Formula	Space group	measured	Theory	Remark	Maximum spin magnetic moment on a single atom [Bohr magnetons]
C2CuN2S2	P21/c	C2CuN2S2 (P-1): ordered moment = 0.3 μB (for Cu, at 1.4 K, by neutron diffraction, on a powder)	r2SCAN	-	0.516
SrCo2O3	Cmmm	-	r2SCAN	doubtful	1.239